DFT-PBE predicts that CdZnS2 (space group P-4m2) (-1.5% biaxial strain in the (001) plane) has a theoretical bandgap energy of 1.4 eV.

DFT-PBEsol gives YAl2Si2 (space group P-3m1, trigonal) (at 2 GPa) a lattice constant a of 4.145 Å, a cell length c of 6.446 Å, a theoretical density of 3.447 g/cm³, an average nearest-neighbor distance of 2.562 Å, a shortest Al nearest-neighbour distance of 2.476 Å and a distance from aluminum to the furthest atom in its first coordination sphere of 2.505 Å. In experiments on YAl2Si2 (P-3m1) at ambient pressure, a = 4.195, c = 6.581 Å (powder, X-ray diffraction).